| Compound | Symmetry | System | Method | Atomic volume [Å³ per atom] | lab value |
|---|---|---|---|---|---|
| 2H-WTe2 | P6_3/mmc, hexagonal | - | optB88-vdW | 26.9 | - |
| gamma-Ni | - | - | r²SCAN | 10.5 | volume = 10.94 Å³/atom (293 K, diffraction) |
| CdCu3O4 | Pm | - | GGA-PBE | 12.6 | - |
| Sn2Si4C3Ge3 | P3m1, trigonal | - | rev-vdW-DF2 | 17.5 | - |
| InBN2 | P-4m2, tetragonal | - | GGA-PBEsol | 9.9 | - |
| Hf4Al2CN | P-3m1, trigonal | - | GGA-PBE | 16.1 | - |
| MgZnO2 | P4/mmm, tetragonal | under biaxial strain of -2.25% in the (100) plane | rigid-ion Morse (force field) | 9.0 | - |
| CaF2-type NiSi2 | - | - | revPBE | 13.7 | volume = 13.17 Å³/atom (diffraction) |
| MgZn2-type HfAl2 | - | - | GGA-PBEsol | 16.9 | - |
| Ti4AlSi3 | Pm | -0.8% biaxial strain in the (010) plane | r²SCAN | 15.1 | - |
| β-LiAl | Fd-3m, cubic | pressurized to 12 GPa | PET-MAD-S 1.6 (machine-learned potential) | 13.1 | - |
| ZrMoS3Te | P3m1, trigonal | - | rev-vdW-DF2 | 21.6 | - |